Calculated properties

At the r²SCAN+rVV10 level, Ir2 O6 Sn1 (Pbcn) shows an energy of formation of -1.2 eV/atom. At the r²SCAN level, B1 Nb4 (Pmmm) shows an energy of formation of -0.3 eV/atom. According to r²SCAN+U, PtVO2 (Pm) has an energy of formation of -1.8 eV/atom. At the r²SCAN level, Fe6 Ta1 Zr2 (P-3m1) shows an energy of formation of -0.1 eV/atom. According to r²SCAN, ZnGeC (P-3m1) has an energy of formation of 0.4 eV/atom. At the r²SCAN level, Cu3 K1 O4 (C2/m) shows an energy of formation of -0.8 eV/atom. At the LAK level, Li2 Mg1 P2 Zn1 (P-4m2) shows an energy of formation of -0.8 eV/atom. According to r²SCAN+U, Ce1 Cu2 O4 (I4_1/a) has an energy of formation of -2.0 eV/atom. According to r²SCAN, ZnAl2Se4 (Fd-3m) has an energy of formation of -0.9 eV/atom. According to HSE, beta-cristobalite silica (I-42d) has an energy of formation of -2.9 eV/atom. In experiments on SiO2 (P3221), the formation enthalpy is -910.6 kJ/mol (298.15 K, CODATA key value). At the r²SCAN+U level, Ni1 O3 Sr1 Zn1 (C2/m) shows an energy of formation of -1.9 eV/atom. According to r²SCAN, Co2 Pt1 V1 (I-4m2) has an energy of formation of -0.3 eV/atom. According to r²SCAN, Ba2 Be1 P2 (Ibam) has an energy of formation of -1.1 eV/atom. According to r²SCAN+rVV10, Mo3PN4 (P63mc) (no spin) has an energy of formation of -0.3 eV/atom. At the r²SCAN level, WMo3N6 (C2/m) shows an energy of formation of -0.6 eV/atom. At the r²SCAN level, Ga3 Ge2 (R-3m) shows an energy of formation of 0.0 eV/atom. According to r²SCAN+rVV10, osmium pentachloride (OsCl5) (P-1) has an energy of formation of -0.7 eV/atom. According to r²SCAN+rVV10, potassium trivanadate (KV3O8) (P2_1/m) has an energy of formation of -2.6 eV/atom. At the r²SCAN level, O3 Sr1 Tc1 (Cmc2_1) shows an energy of formation of -2.4 eV/atom. According to r²SCAN+rVV10, As2 S3 Sc4 (C2/m) has an energy of formation of -1.9 eV/atom. According to r²SCAN, B2 C6 Mg1 (F222) has an energy of formation of -0.1 eV/atom. At the r²SCAN+rVV10 level, TlCd5O(OH)6F5 (P1) shows an energy of formation of -1.6 eV/atom. At the r²SCAN+rVV10 level, Sb3 Sc1 Te6 (C2/m) shows an energy of formation of -0.5 eV/atom. At the r²SCAN level, Co3 Ga1 (Fm-3m) shows an energy of formation of -0.1 eV/atom.